Simulation summary

Te (#12) / PBE+D3(BJ) (remark: doubtful) / mean density of states in a window of roughly ±0.2 eV centred on E_F 0.485 states/eV per atom / relative energy vs. the P3221 polymorph 23.58 meV/atom
In₂Ni₃Pd₃Sb₂ (#25) / PBE / mean density of states in a window of roughly ±0.2 eV centred on E_F 0.511 states/eV per atom
AlFe₃H (#221), -2.4% uniaxial strain along [110], other dimensions held / PBEsol / mean density of states in a window of roughly ±0.2 eV centred on E_F 0.720 states/eV per atom / electron spin polarization in an energy window around E_F -80.44 % / maximum atom-resolved spin moment 1.851 Bohr magnetons / strain energy 6.070 meV/atom / tension-positive uniaxial stress -8.595 GPa
YZnNi4 (Cmmm) / r2SCAN / mean density of states in a window of roughly ±0.2 eV centred on E_F 0.624 states/eV per atom
Co₂GeO₆Pb (#99), on the lattice of PbTi2GeO6 / rev-vdW-DF2 / mean density of states in a window of roughly ±0.2 eV centred on E_F 0.698 states/eV per atom / electron spin polarization in an energy window around E_F -28.16 % / maximum atom-resolved spin moment 2.114 Bohr magnetons
NiAs-type PtSn / PBEsol / mean density of states in a window of roughly ±0.2 eV centred on E_F 0.368 states/eV per atom / average electron speed at the Fermi level 9.965 10⁵ m/s
IrNiPt₂Si₄ (#6) / revTPSS / mean density of states in a window of roughly ±0.2 eV centred on E_F 0.248 states/eV per atom
GaNNiV₂ (#123) / BLYP / mean density of states in a window of roughly ±0.2 eV centred on E_F 0.656 states/eV per atom
CoPd (#156) / RPBE / mean density of states in a window of roughly ±0.2 eV centred on E_F 1.041 states/eV per atom / electron spin polarization in an energy window around E_F -70.88 % / maximum atom-resolved spin moment 2.014 Bohr magnetons; vs measured: Co0.5Pd0.5 (alloy, Fm-3m): ordered moment 1.97 μB (for Co, magnetic diffuse neutron scattering)
HfZr (P-6m2), +2% biaxial strain in the (0001) plane, other dimensions held / revPBE / mean density of states in a window of roughly ±0.2 eV centred on E_F 0.913 states/eV per atom / average electron speed at the Fermi level 3.245 10⁵ m/s / strain energy 11.90 meV/atom / mean in-plane stress σ_∥ (positive = tensile) 4.143 GPa
HfNPPb, isolated sheet, +3% biaxial strain in its plane / LDA / mean density of states in a window of roughly ±0.2 eV centred on E_F 0.184 states/eV per atom
CSi₃ (#12) / PBE / mean density of states in a window of roughly ±0.2 eV centred on E_F 0.106 states/eV per atom
Ga (#64), +1% biaxial strain in the (100) plane / WC (remark: doubtful) / mean density of states in a window of roughly ±0.2 eV centred on E_F 0.201 states/eV per atom
NbW6 (Fmmm) / PBEsol (remark: doubtful: the k-mesh, or the interpolation on it, may be too coarse) / mean density of states in a window of roughly ±0.2 eV centred on E_F 0.399 states/eV per atom
ZrN (P63/mmc), -1.5% biaxial strain in the (0001) plane / PBEsol / mean density of states in a window of roughly ±0.2 eV centred on E_F 0.277 states/eV per atom / strain energy 10.13 meV/atom / mean in-plane stress σ_∥ (positive = tensile) -9.068 GPa
B₃CCr₃V (#38), -1.6% biaxial strain in the (001) plane / PBEsol / mean density of states in a window of roughly ±0.2 eV centred on E_F 0.639 states/eV per atom / strain energy 9.113 meV/atom / mean in-plane stress σ_∥ (positive = tensile) -10.91 GPa
rock-salt GdN, -4.5% biaxial strain in the (001) plane / PW91 / mean density of states in a window of roughly ±0.2 eV centred on E_F 0.067 states/eV per atom / electron spin polarization in an energy window around E_F 64.35 % / maximum atom-resolved spin moment 7.125 Bohr magnetons; vs measured: GdN (Fm-3m): ordered moment 7 μB (film, 79.4 nm, for Gd, SQUID saturation magnetisation)
Ge₂NiRu (#26), +2.4% biaxial strain in the (001) plane / LAK / mean density of states in a window of roughly ±0.2 eV centred on E_F 0.195 states/eV per atom
Pd4GeSi (C2/m) / PBE / mean density of states in a window of roughly ±0.2 eV centred on E_F 0.340 states/eV per atom
bcc Ni / LDA (VWN) / mean density of states in a window of roughly ±0.2 eV centred on E_F 1.863 states/eV per atom / average electron speed at the Fermi level 2.554 10⁵ m/s / electron spin polarization in an energy window around E_F -45.07 % / maximum atom-resolved spin moment 0.458 Bohr magnetons; vs measured: Ni (Fm-3m): ordered moment 0.62 μB (for Ni, neutron scattering)
Sb2V2P3Cl3 (Pmm2), at 0.5 GPa / PBEsol / mean density of states in a window of roughly ±0.2 eV centred on E_F 0.682 states/eV per atom / electron spin polarization in an energy window around E_F 37.02 % / maximum atom-resolved spin moment 1.673 Bohr magnetons
NbW2Mo (P2/m), +1% biaxial strain in the (001) plane / r2SCAN / mean density of states in a window of roughly ±0.2 eV centred on E_F 0.392 states/eV per atom / average electron speed at the Fermi level 7.796 10⁵ m/s / strain energy 4.036 meV/atom / mean in-plane stress σ_∥ (positive = tensile) 4.143 GPa
Ag₂CuSn (#25), +3% biaxial strain in the (010) plane / r²SCAN+D3(BJ) / mean density of states in a window of roughly ±0.2 eV centred on E_F 0.277 states/eV per atom
CGe₂Pb (#160), +1.6% biaxial strain in the (11-20) plane / PBEsol / mean density of states in a window of roughly ±0.2 eV centred on E_F 0.133 states/eV per atom / strain energy 4.761 meV/atom / mean in-plane stress σ_∥ (positive = tensile) 2.296 GPa
CrSi2-type Ge₂Ta / PBEsol / mean density of states in a window of roughly ±0.2 eV centred on E_F 0.381 states/eV per atom
ordered W₀.₅Mo₀.₅ (#67) / vdW-DF-cx / mean density of states in a window of roughly ±0.2 eV centred on E_F 0.555 states/eV per atom / average electron speed at the Fermi level 7.373 10⁵ m/s
Cu (Fm-3m), at 8 GPa / PBE+D3(BJ) / mean density of states in a window of roughly ±0.2 eV centred on E_F 0.288 states/eV per atom / average electron speed at the Fermi level 11.07 10⁵ m/s
Ag₃Ni₃Sn₂ (#25) / PBE / mean density of states in a window of roughly ±0.2 eV centred on E_F 0.612 states/eV per atom
Ti3NbSi2Ge2 (Pmmm) / r2SCAN / mean density of states in a window of roughly ±0.2 eV centred on E_F 0.530 states/eV per atom
ordered In₀.₅Ga₀.₅Sb (#59) / r2SCAN / mean density of states in a window of roughly ±0.2 eV centred on E_F 0.483 states/eV per atom
TiRuCN (R3m) / PBEsol / mean density of states in a window of roughly ±0.2 eV centred on E_F 0.680 states/eV per atom / average electron speed at the Fermi level 2.373 10⁵ m/s
MoN (P63/mmc), +1.6% biaxial strain in the (0001) plane / PW91 / mean density of states in a window of roughly ±0.2 eV centred on E_F 0.394 states/eV per atom